First-principles data

1. In2Ga2BAs5 [I-4m2], uniaxial [110] strain of +4.5%: HISS calculated band gap Eg 0.72 eV
2. ScZrRu2 [I4/mmm]: GGA-PBEsol volume 16.3 Å^3/atom
3. MoZr3Nb2N6 [P-6m2]: PET-MAD-S 1.6 (machine-learned potential) lowest optical phonon frequency at Γ (imaginary shown as negative) 82.71 cm-1
4. In2GaB6 [R-3m]: DFT-LDA (remark: without LO-TO splitting) highest optical phonon frequency at Γ 779 cm-1
5. ZrTaNb [P3m1]: r2SCAN meta-GGA ρλ perpendicular to the c-axis 10.11 10⁻¹⁶ Ω m², ρλ product along [001] 6.058 10⁻¹⁶ Ω m²
6. ZrTaGa4Al6 [I-42m]: vdW-DF-cx (remark: doubtful: it includes the strain energy of another functional's geometry) formation energy -0.19 eV per atom
7. TiIrFeGe [I-4m2]: PET-OMat-S (machine-learned potential) GH 79.89 GPa, polycrystalline Young's modulus (Hill) 214.1 GPa, elastic constant C11 292.1 GPa, elastic constant C12 166.5 GPa, elastic constant C13 196.2 GPa, elastic constant C33 310.2 GPa
8. Au4PdSn3 [Pmm2]: HSE06 hybrid DFT (remark: without LO-TO splitting) highest optical phonon frequency at Γ 165 cm-1
9. Sn2GeSi5 [P3m1], under biaxial strain of +0.8% in the (0001) plane: OFR2 volume 23.9 Å^3/atom
10. ZrS2Br2 [C2/m]: r²SCAN+D3(BJ)-ATM static relative permittivity 6.8
11. chalcopyrite copper indium diselenide [I-42d], under biaxial strain of +0.8% in the (110) plane: GGA-PBEsol volume 24.3 Å^3/atom [observed: unstrained CuInSe2 (I-42d): volume 24.29 Å³/atom (diffraction)]
12. CdHg2MgTe4 [I-4]: HSE06 hybrid DFT calculated band gap Eg 1.15 eV